Formula; Symmetry; System; expt.; Functional; Remark; Result
InGaAl2O6; R3; neutral gallium vacancy (V_{Ga}), 40-atom cell, chemical potentials of the pure elements; -; PBEsol; -; formation energy E_f 9.20 eV
lead sulphite (PbSO3); P2_1/m; (010) facet, 8.1 Å slab; -; PBE; -; theoretical VBM–CBM gap 2.66 eV
V3W; Fm-3m; -; -; PBEsol; -; theoretical VBM–CBM gap 0.00 eV
columbium (Nb); -; (110)-oriented film, ~12 Å thick; -; PBE; -; "a 3.308 Å; cell parameter along the b axis 4.678 Å; mean nearest-neighbor separation 2.795 Å; vertical distance between the top and bottom atoms 9.131 Å"
tantalum tetratelluride (TaTe4); -; (110)-oriented film, ~9 Å thick; -; HSE06; -; theoretical VBM–CBM gap 0.00 eV
ordered GeTe0.5Se0.5; Pmc2_1; 2D sheet, layer count 3; -; rev-vdW-DF2; -; cleavage energy 0.44 J m-2
Rb2CaHfSe4; C2/m; -; -; PET-MAD-S 1.6 (machine-learned potential); without LO-TO splitting; maximum zone-center phonon frequency (no LO-TO splitting) 224 1/cm
PtSn4-type IrSn4 (110) surface; -; 8.5 Å slab; bulk IrSn4 (I41/acd): band gap 0 eV (a metal, no gap); PBE; -; theoretical VBM–CBM gap 0.00 eV